Computed values

We ran DFT-PBEsol on NaCd2InSe3S [Cm] and found that its formation energy is -0.68 eV/atom.
We ran DFT-HSE06 on Mg5Y [P2/m] and found that its calculated electronic band gap is 0.00 eV.
We ran DFT-r2SCAN on Ag3AsS4 [I-42m] (remark: doubtful) and found that its hole eff. mass (directional harmonic avg.) is 0.917 m_e.
We ran DFT (LDA) on NiPt [R-3m] (biaxial ε∥ = +2.25%, (10-10) plane) and found that its average DOS within approximately ±0.2 eV of the Fermi level is 1.663 states/eV per atom, its mean Fermi velocity ⟨vF⟩ is 3.065 10⁵ m/s, its spin polarization P close to the Fermi level is -68.30 % and its maximum atom-resolved spin moment is 0.767 μB. Measurements on unstrained Ni0.5Pt0.5 (alloy, Fm-3m) find an ordered moment of 0.28 μB (for Ni, magnetic diffuse neutron scattering).
When GaAlAsSb [R3m] is calculated with DFT-PBEsol (remark: without LO-TO splitting), the ω_max(Γ) is 354 cm^-1.
When L12-ordered CoPt3 (+3% biaxial (001) strain at constant perpendicular cell length) is calculated with MEAM (force field), the energy relative to the unstrained structure is 39.05 meV per atom and the mean in-plane normal stress in the tension-positive convention is 13.39 GPa.
When Ga3PAsSb [Cm] is calculated with PET-OMat-S (machine-learned potential), the V/N is 24.7 Å³ per atom.
We ran optB88-vdW+U on VInPF6 [P3] and found that its net magnetization is 0.33 μB per atom.
When WC-type NbN [P-6m2] (shear strain of +1.2% between the [11-20] and [0001] directions) is calculated with DFT-r2SCAN (remark: without LO-TO splitting), the ω_max(Γ) is 543 cm^-1.
We ran evGW0@r²SCAN on SICl [P1] and found that its calculated electronic band gap is 3.25 eV.
When Cu2ZrP2 [P-3m1] (fixed Cu2ZrAs2 cell) is calculated with PET-OMAD-S (machine-learned potential), the lowest ω_opt(Γ) (< 0 if imaginary) is 80.66 cm^-1.
We ran DFT-PBEsol on K2Li3I5 [C2/m] (shear strain of +3.6% between the [001] and [010] directions) and found that its energy relative to the unstrained structure is 0.995 meV per atom and its shear stress τ is 0.265 GPa.
When 2H-AgInO2 is calculated with DFT-HSE06, the ρ is 7.115 g/cm^3, the mean distance to the closest neighbouring atom is 2.108 Å, the cell length a is 3.300 Å, the c lattice constant is 12.60 Å and the ⟨d⟩ from the In site to its 6 NNs is 2.184 Å.
When BaHfV2O8 [P-3m1] (biaxial ε∥ = +1%, (10-10) plane) is calculated with TPSSh, the calculated electronic band gap is 4.10 eV.
When BeCN2 [I-4m2] is calculated with PET-OMat-S (machine-learned potential), the lowest ω_opt(Γ) (< 0 if imaginary) is 358.0 cm^-1.
When Au2Al2Se3S [Pm] is calculated with PBEsol+D3(BJ) (remark: doubtful: it relaxed to a cell whose proportions differ from the given one's by over 8%), the lowest ω_opt(Γ) (< 0 if imaginary) is 42.23 cm^-1.
When MgScPtCu [F-43m] is calculated with PET-MAD-S 1.6 (machine-learned potential), the V/N is 16.3 Å³ per atom.
We ran DFT-r2SCAN on Ba2ZrSnO6 [Fm-3m] and found that its lowest ω_opt(Γ) (< 0 if imaginary) is 83.00 cm^-1.
We ran DFT-HSE06 on BVO4 [I41/amd] (fixed BTaO4 cell) and found that its calculated electronic band gap is 1.95 eV.
We ran mBEEF on Ta2PtAl3 [P63/mmc] and found that its V/N is 15.1 Å³ per atom.
When CuAuSn [F-43m] is calculated with DFT (LDA), the elastic stiffness coefficient c44 is 22.15 GPa, the Hill-averaged Poisson ratio is 0.417, the polycrystalline longitudinal sound velocity is 3.546 km/s, the vt (polycrystal) is 1.339 km/s and the θD^el is 172.5 K.
When Sr2Al3Ge [Pmm2] is calculated with DFT-PBEsol, the average DOS within approximately ±0.2 eV of the Fermi level is 0.414 states/eV per atom, the Voigt–Reuss–Hill shear modulus is 35.98 GPa, the Hill-averaged Young's modulus is 85.83 GPa, the ħω_p (directional average) is 3.172 eV, the orientation-averaged ρλ product is 25.02 10⁻¹⁶ Ω m² and the Hill-averaged Poisson ratio is 0.193.
We ran MS-B86bl on Be4IrGa [F-43m] and found that its V/N is 9.6 Å³ per atom.
When Zn7Se5Te2 [R3m] is calculated with DFT-PBEsol, the V/N is 23.9 Å³ per atom.
We ran DFT-r2SCAN on GaAl3As3Sb [P3m1] (biaxial ε∥ = -1.2%, (0001) plane) and found that its lowest ω_opt(Γ) (< 0 if imaginary) is 47.14 cm^-1.
When Bi2Se3 [P21/m] (biaxial ε∥ = -3%, (100) plane) is calculated with DFT-PBEsol (remark: without LO-TO splitting), the ω_max(Γ) is 179 cm^-1. When Bi2Se3 (R-3m) is measured, the highest zone-centre phonon is 178 cm⁻¹ (at 4 K, by Raman scattering, on a single crystal).
When LiO [C2/m] is calculated with GAM, the V/N is 9.3 Å³ per atom. As measured, LiO (P63/mmc) has a volume of 8.47 Å³/atom (diffraction).
We ran DFT (LDA) on PdRhIn2 [Fm-3m] (fixed PdNiIn2 cell) and found that its calculated electronic band gap is 0.00 eV.
When Cu2Ga3 [P-3m1] (+0.75% uniaxial strain along [0001]) is calculated with LDA (VWN), the average DOS within approximately ±0.2 eV of the Fermi level is 0.378 states/eV per atom.
We ran DFT-HSE06 on BaSrWMoO8 [I-4] (remark: without LO-TO splitting) and found that its ω_max(Γ) is 962 cm^-1.
We ran WC on SrPbSe2 [P4/mmm] and found that its V/N is 29.4 Å³ per atom.
When bcc Na (biaxial ε∥ = -2.25%, (111) plane) is calculated with r²SCAN+D3(BJ)-ATM, the average DOS within approximately ±0.2 eV of the Fermi level is 0.428 states/eV per atom, the mean Fermi velocity ⟨vF⟩ is 11.33 10⁵ m/s, the ħω_p (directional average) is 6.287 eV, the ħω_p,ab is 6.295 eV, the c-axis Drude plasma frequency is 6.271 eV and the orientation-averaged ρλ product is 13.70 10⁻¹⁶ Ω m². When unstrained Na (Im-3m) is measured, the plasma energy is 5.91 eV (from optical plasma edge, core polarisation neglected). When unstrained Na (bcc, Im-3m) is measured, the plasma energy is 5.71 eV (optical).